DFT results

[r²SCAN+rVV10, against HSE06's band edges] CuAlP2Se6 (R3), H_i: donor ionization energy = 1.11 eV, acceptor transition level relative to the valence band maximum = 1.26 eV, depth ΔE of the deepest defect level from the closer of Ec and Ev = 1.11 eV, formation energy of interstitial H⁺ with the Fermi level at the valence band maximum (H2 gas reference) = 0.29 eV
[r²SCAN+rVV10] Ag16Cd7RuSi8Te8Se24 (Cm): average volume per atom = 26.3 A^3/atom
[DFT (r2SCAN)] pyrochlore Sr2Bi2O7: calculated band gap = 0.00 eV
[RPBE] BaRu2Ga9 intermetallic (P6/mmm), (20-21) face, slab: large: oxygen adsorption energy calculated with the RPBE functional = -0.64 eV
[RPBE] CoNi2 intermetallic (R-3m), (10-11) face, slab: large: oxygen adsorption energy calculated with the RPBE functional = 0.11 eV
[DFT (r2SCAN)] (001) ScAlSF4 surface (P4/mmm): E_surf = 0.75 J/m²
[DFT (r2SCAN)] erbium tungsten nitride Er4WN4 (P4/nmm), (111) face: E_surf = 1.65 J/m²
[r²SCAN+rVV10] Sr3MgCdAs2Se2 (P2/m): ΔEf = -1.60 eV/atom
[DFT (r2SCAN)] Nd2Ni2Sn intermetallic (Immm), (001) face, no spin: workfunction = 2.10 eV
[DFT (r2SCAN)] Ti2CN (R-3m): modulus of rigidity (G) = 209 GPa, modulus of elasticity = 502 GPa; vs lab value: Ti2CN (alloy, Fm-3m): Young's modulus = 430 GPa (sound velocity)
[DFT (r2SCAN)] (001) Ti4BeGe5Sb2 surface (Amm2), slab: large: r2SCAN-calculated fluorine adsorption energy ΔE_F = -0.35 eV
[DFT (r2SCAN)] molybdenum iron phosphide MoFeP (P-62m): net spin moment = 0.00 μB/atom
[DFT (r2SCAN)] IrSn3 intermetallic (Cmce), (401) face: E_surf = 0.85 J/m²
[DFT (r2SCAN)] calcium lead magnesium telluride CaPbMgTe3 (P3m1): ΔEf = -1.11 eV/atom
[the study of a defect (r²SCAN, against HSE06's band edges)] Mg4CuZn4AlSi10P20 (I-4), B_Si: ΔHf of the defect at EF = E_VBM + Eg/2 in its most favorable growth limit = 1.27 eV
[DFT (r2SCAN)] zinc scandium nitride ZnSc3N2 (P63/mmc): ρ_calc = 4.42 g/cm³, energy relative to competing phases = 97 meV per atom, E_coh = 5.35 eV/atom, DOS(EF) = 0.50 per eV per atom
[r²SCAN+rVV10] MgCdS2 (P212121): calculated band gap = 2.75 eV
[r²SCAN+rVV10] B2ONF (Cmcm): modulus of rigidity (G) = 27 GPa, modulus of elasticity = 69 GPa
[DFT (r2SCAN)] Sr2Pt intermetallic (Pnma): ρ_calc = 5.32 g/cm³, energy relative to competing phases = 33 meV per atom, E_coh = 3.77 eV/atom, DOS(EF) = 0.30 per eV per atom
[r²SCAN+D4] gallium aluminum iridium telluride GaAlIr2Te8 (Cm): ΔEf = -0.26 eV/atom
[DFT (r2SCAN)] (100) PbCdO3·H2O surface (Amm2): E_surf = 0.72 J/m²
[r²SCAN+rVV10] lithium tungsten copper phosphide Li3WCu3P4 (P-43m): average volume per atom = 16.1 A^3/atom
[DFT (r2SCAN)] yttrium germanide YGe3 (P63/mcm): ΔEf = -0.36 eV/atom
[r²SCAN+rVV10] K4AgAsSe (R3m): modulus of rigidity (G) = 8 GPa, modulus of elasticity = 22 GPa
[r²SCAN+U] Nb3Cu2Tl2 (P4/mmm): ρ_calc = 10.00 g/cm³, DOS(EF) = 0.55 per eV per atom
[DFT (r2SCAN)] Ti4Ru2RhBi2 intermetallic (I4/mmm): net spin moment = 0.00 μB/atom
[evGW0 from r²SCAN] Mg2Si2As3P (C2): evGW0 direct band gap = 2.20 eV
[r²SCAN+rVV10] Rb2BeSiTe2Se2 (Cc): ρ_calc = 4.18 g/cm³, energy relative to competing phases = 22 meV per atom, E_coh = 3.50 eV/atom
[DFT (r2SCAN)] Ba3PN (Pnma): ρ_calc = 5.18 g/cm³, energy relative to competing phases = 20 meV per atom, E_coh = 3.78 eV/atom
[DFT (r2SCAN)] Fe2TaAl intermetallic (P4/mmm): ρ_calc = 10.51 g/cm³, energy relative to competing phases = 25 meV per atom, E_coh = 5.48 eV/atom
[DFT (r2SCAN)] strontium zirconium titanium nitride Sr2ZrTiN4 (P4/nmm): ΔEf = -1.58 eV/atom
[DFT (r2SCAN)] CaAs2O6 (P63/mcm): K0 = 133 GPa